DFT results

crystal & symmetry & system & observed & theory & remark & result \\
\hline
trigonal ZrIn2F6 & P-3m1 & -3.6% biaxial strain in (0001), no Poisson relaxation & - & r2SCAN+rVV10 & - & lowest optical phonon at the zone centre (negative if imaginary) 25.01 cm⁻¹ \\
tetragonal NiCu2SiS4 & I-42m & - & - & r2SCAN & not the ground state & density 4.109 g/cm³; mean distance to the nearest neighbour 2.196 Å; lattice constant a 5.192 Å; lattice constant c 10.26 Å; mean distance from the Ni site to its 4 nearest neighbours 2.263 Å \\
orthorhombic Ca5Se4Te & Immm & - & - & GW (G0W0@HSE06) & - & computed band gap 3.37 eV \\
monoclinic TiLa2FeO6 & P2_1/c & - & - & SevenNet-l3i5 (machine-learned potential) & - & volume 12.8 Å³/atom \\
monoclinic Zn3Be3TeSe5 & Cm & - & - & PBEsol & doubtful: it relaxed to a cell whose proportions differ from the given one's by over 8% & volume 20.5 Å³/atom \\
orthorhombic RuW5 & Cmmm & - & - & PBEsol & - & volume 15.4 Å³/atom \\
NbCo2 & Fd-3m & - & - & optB88-vdW & - & density of states within about 0.4 eV of the Fermi level 1.521 states/eV per atom \\
monoclinic GaCd2NaSe3S & Cm & - & - & HSE06 & doubtful: it includes the strain energy of another functional's geometry & energy of mixing from NaCd2GaS4 and NaCd2GaSe4 in the I-42m structure 2.197 meV/atom \\
tetragonal IrTa7 & I4/mmm & - & - & PBEsol & - & bulk modulus 231 GPa \\
NaLaVO4 & P4/nmm & -2.25% uniaxial strain along [001] & - & optB88-vdW & not the ground state & density of states within about 0.4 eV of the Fermi level 0.416 states/eV per atom; spin polarisation near the Fermi level 68.38 %; largest spin moment on one atom 0.787 μB \\
monoclinic RbHSe & P2_1/m & - & - & PBEsol & - & hole mass (harmonic mean over directions) 0.792 m_e \\
Ruddlesden–Popper Ti2Sr3O7 & I4/mmm & sheared by +2.25% between the [100] and [001] axes & unstrained Ti2Sr3O7 (Ruddlesden-Popper n=2, I4/mmm): static permittivity = 57.9 (ceramic, 300 K, dielectric measurement) & r2SCAN & - & static dielectric constant 124.6 \\
Pt2Au3 & R-3m & -1% biaxial strain in the (0001) plane & - & PBEsol & - & volume 16.0 Å³/atom \\
monoclinic MoNa2O2S2 & C2/c & - & - & SevenNet-l3i5 (machine-learned potential) & - & volume 22.6 Å³/atom \\
cubic Mo4TaSc & F-43m & - & - & PET-MAD-S 1.6 (machine-learned potential) & - & longitudinal speed of sound in a polycrystal 5.037 km/s; transverse speed of sound in a polycrystal 2.621 km/s; elastic Debye temperature 337.6 K \\
rhombohedral Cs3PS3 & R3m & - & - & r2SCAN+D4 & - & lowest optical phonon at the zone centre (negative if imaginary) 43.62 cm⁻¹; mean electronic relative permittivity 3.748; long-wavelength refractive index (mean over directions) 1.936; birefringence (extraordinary less ordinary index) -0.081 \\
tetragonal AlCd8 & I4/mmm & - & - & PBEsol & - & lowest optical phonon at the zone centre (negative if imaginary) 49.49 cm⁻¹ \\
tetragonal GaInN2 & P-4m2 & +2% biaxial strain in (100), no Poisson relaxation & In0.5Ga0.5N (alloy, wurtzite, P63mc): band gap = 1.75 eV (film, 295 K, optical absorption) & TASK & - & computed smallest direct gap 0.892 eV \\
cubic Zn3PdN & Pm-3m & - & - & PBEsol & - & volume 13.0 Å³/atom \\
BaCaPH & P63mc & - & - & PET-OMat-S+D3(BJ) (machine-learned potential) & - & lowest optical phonon at the zone centre (negative if imaginary) 60.22 cm⁻¹ \\
orthorhombic NbTi3 & Amm2 & - & - & OFR2 & - & volume 17.1 Å³/atom \\
rhombohedral ZnTe & R3m & - & ZnTe (F-43m): refractive index = 2.7 (n_infinity, electronic long-wavelength limit); ZnTe (zincblende, F-43m): electronic permittivity = 7.3 & r2SCAN+D3(BJ)-ATM & - & mean electronic relative permittivity 7.713; long-wavelength refractive index (mean over directions) 2.777 \\
AlAs & P42/mnm & - & AlAs (F-43m): volume = 22.67 Å³/atom (diffraction) & PET-OMat-S (machine-learned potential) & - & volume 24.7 Å³/atom \\
CsRbNaP & P63mc & - & - & HSE06 & - & highest zone-centre vibration of the computed cell 177.7 cm⁻¹ \\